DFT results

## Hf2SnSb3 (P-4m2), (100)-plane biaxial strain: +0.75%
HISS results
mean atomic volume: 23.6 Å^3/atom

## Ta3NbCr8 (P-4m2)
PET-OMat-S (machine-learned potential) results
heat of formation: -0.11 eV per atom

## Hf2RhAl3 (R-3m)
PBEsol results
density of states within about 0.2 eV of the Fermi energy: 0.792 states/eV per atom
arithmetic mean of the Voigt and Reuss shear moduli: 90.74 GPa
VRH Young's modulus: 226.6 GPa
elastic modulus C11: 262.0 GPa
elastic modulus C12: 82.45 GPa
elastic modulus C13: 95.12 GPa

## Cu2HgPbS2Se2 (Fmm2)
PET-OMAD-S (machine-learned potential) results
remark: metallic, and in good metals electrons carry most of the heat; the lattice part leaves out scattering by electrons, so may be too high
frequency of the lowest Γ-point optical mode (negative values denote imaginary frequencies): 40.09 1/cm
lattice thermal conductivity at 300 K, averaged over x, y and z: 1.724 W/m-K
direction-averaged lattice contribution to the thermal conductivity at 300 K with every element isotopically pure: 1.731 W/m-K

## LiK2BiBr6 (R3)
PET-MAD-S 1.6 (machine-learned potential) results
heat of formation: -1.60 eV per atom

## CsRbCdCa2O4 (Cm)
LDA results
me*: 0.35 m0

## MgYAuGa (F-43m), +2% uniaxial strain parallel to [110]
LDA results
mean atomic volume: 19.3 Å^3/atom

## TaVGe (I4/mmm)
optB88-vdW results
density of states within about 0.2 eV of the Fermi energy: 0.596 states/eV per atom

## BiAlF6 (R-3), at 16 GPa
PET-MAD-S 1.6 (machine-learned potential) results
mean atomic volume: 10.8 Å^3/atom

## SrPtP (P6_3/mmc)
PBEsol results
remark: without LO-TO splitting
highest-frequency Γ mode without LO–TO splitting: 318 1/cm

## Li2Pb2S3 (C2/m)
evGW@r²SCAN results
calculated band gap: 1.67 eV

## NaCl-type cadmium selenide, (001)-plane biaxial strain: -2%
PET-MAD-S 1.6 (machine-learned potential) results
mean atomic volume: 22.4 Å^3/atom
measured: unstrained CdSe (P63mc): volume = 28.05 Å³/atom (diffraction)

## D022 TaPd3 (I4/mmm), +2.4% uniaxial strain parallel to [100]
r2SCAN results
density of states within about 0.2 eV of the Fermi energy: 0.347 states/eV per atom
Fermi-surface average of vF: 5.509 10⁵ m/s
strain energy per atom: 4.261 meV atom⁻¹
uniaxial stress (+ tensile, − compressive): 3.725 GPa

## Cd3HgS4 (P-43m)
r2SCAN results
heat of formation: -0.67 eV per atom

## VW3 (P4/mmm)
MACE-MPA-0 (machine-learned potential) results
mean atomic volume: 15.5 Å^3/atom

## IrGe2 (Pnnm)
PET-OMat-S (machine-learned potential) results
frequency of the lowest Γ-point optical mode (negative values denote imaginary frequencies): 60.73 1/cm

## TaVCu6Zn4 (I4/mmm), at 15 GPa
HSE06 results
remark: doubtful: it relaxed to a cell whose proportions differ from the given one's by over 8%
calculated band gap: 0.00 eV

## ZrTi3Ge2 (I4mm)
PET-MAD-S 1.6 (machine-learned potential) results
heat of formation: -0.71 eV per atom

## PbHg2MgTe3S (P1)
HSE06 results
calculated band gap: 1.50 eV

## titanium aluminide (Pm-3m), same cell size and shape as FeAl
r2SCAN results
density of states within about 0.2 eV of the Fermi energy: 0.615 states/eV per atom
Fermi-surface average of vF: 4.294 10⁵ m/s

## Au2CdSiSe4 (I-42m)
PBEsol results
remark: without LO-TO splitting
highest-frequency Γ mode without LO–TO splitting: 376 1/cm

## CsO (Cmce), +0.75% uniaxial strain along [010]
GAM results
calculated band gap: 1.36 eV

## Fe6SiGe2 (P-62m)
PBEsol results
density of states within about 0.2 eV of the Fermi energy: 0.656 states/eV per atom
spin polarization near EF: -56.85 %
arithmetic mean of the Voigt and Reuss shear moduli: 66.23 GPa
VRH Young's modulus: 178.5 GPa
elastic modulus C11: 308.9 GPa
elastic modulus C12: 159.4 GPa

## Sc4Ga5Si3 (Cm)
HISS results
mean atomic volume: 17.6 Å^3/atom

## CoNi5Mg2C2 (I4/mmm)
r2SCAN results
remark: doubtful
K0: 186 GPa

## NaLi2BiCl6 (R3)
r2SCAN results
mean atomic volume: 23.6 Å^3/atom

## L12 Pt3Al, (001)-plane biaxial strain: -1.2%
PBEsol results
frequency of the lowest Γ-point optical mode (negative values denote imaginary frequencies): 105.2 1/cm

## scandium niobate (Pnc2)
HSE06 results
calculated band gap: 5.02 eV
measured: ScNbO4 (P2/c): optical gap = 4.8 eV (from a fit with excitons, not a Tauc plot, at room temperature, by diffuse reflectance, on a powder)

## NiO (R-3m)
HISS results
mean atomic volume: 9.0 Å^3/atom
measured: NiO (Fm-3m): volume = 9.11 Å³/atom (diffraction)

## B3PAsSb (P3m1), +1.6% uniaxial strain parallel to [0001]
MACE-MPA-0 (machine-learned potential) results
strain energy per atom: 2.591 meV atom⁻¹
uniaxial stress (+ tensile, − compressive): 3.494 GPa

## BaRh2O6 (P-31m)
rev-vdW-DF2 results
heat of formation: -1.40 eV per atom

## Sc5SbBi4 (Immm)
LDA results
density of states within about 0.2 eV of the Fermi energy: 0.193 states/eV per atom